Computed values

SrMg2F6 (space group P-3m1); revPBE+D3(BJ); calculated Eg^dir: 6.521 eV
ClMn2Sb (space group P3m1); MACE-MPA-0 (machine-learned potential) (remark: doubtful: it relaxed to a cell whose proportions differ from the given one's by over 8%; without LO-TO splitting); highest phonon wavenumber at q = 0 (without LO–TO splitting): 203 cm^-1
ordered Ta0.2Nb0.8P (space group P-6m2); PBEsol; lattice parameter a: 3.288 Å; lattice constant c: 16.62 Å; ρ_calc: 7.550 g/cm^3; average nearest-neighbor distance ⟨dNN⟩: 2.522 Å; minimum first-shell coordination distance d_min of Nb: 2.520 Å; maximum first-shell Nb–neighbour separation r_max: 2.523 Å
Ba3Sn2O7 (space group I4/mmm); MACE-MPA-0 (machine-learned potential); ΔHf: -2.41 eV atom⁻¹
AlB3N4 (space group Imm2); PBE+D3; average volume per atom: 10.2 A^3/atom
alpha-quartz O2Si (space group P3221); non-SCC DFTB (tight binding); average volume per atom: 12.3 A^3/atom; vs experimental value: volume 12.62 Å³/atom (diffraction)
L12 Ni3Fe (space group Pm-3m); WC; density of states within about 0.2 eV of the Fermi energy: 0.742 states/eV per atom; Fermi velocity averaged over the Fermi surface: 3.244 10⁵ m/s; spin polarization near the Fermi level: -59.21 %; largest single-site spin moment (m_max): 2.845 Bohr magnetons; vs experimental value: ordered moment 3.1 μB (single crystal, for Fe, 300 K, atomically ordered, neutron scattering)
Mg2CdZnO4 (space group P3m1), -2% biaxial strain in the (11-20) plane; PET-OMat-S (machine-learned potential); strain energy Es: 5.301 meV per atom; average in-plane stress (tensile positive): -3.033 GPa
OSn (space group Fm-3m), lattice fixed to that of NiO; PBE; average nearest-neighbor distance ⟨dNN⟩: 2.080 Å; average distance from the Sn site to its 6 nearest neighbors: 2.080 Å
CuNiO2 (space group P4/mmm); r2SCAN (remark: doubtful); density of states within about 0.2 eV of the Fermi energy: 0.782 states/eV per atom; Fermi velocity averaged over the Fermi surface: 4.309 10⁵ m/s
C2GaV (space group P3m1), uniaxial [0001] strain of -2.25%; PBEsol; effective mass of electrons: 5.52 m₀
ordered Si1.5Ge0.5C (space group P3m1); PBEsol; ΔHf: 0.17 eV atom⁻¹
SnGe5 (space group Imm2), +1.6% biaxial strain in the (100) plane; MACE-MPA-0 (machine-learned potential); strain energy Es: 4.705 meV per atom; average in-plane stress (tensile positive): 1.825 GPa
AsB2N (space group P-4m2), +1% biaxial strain parallel to (110); GFN1-xTB (tight binding); strain energy Es: 2.596 meV per atom; average in-plane stress (tensile positive): 4.293 GPa
BaO9Sn3Sr2 (space group P4/mmm); AM05; calculated Eg^dir: 1.282 eV
MgTi (space group R-3m); PBEsol; average volume per atom: 18.5 A^3/atom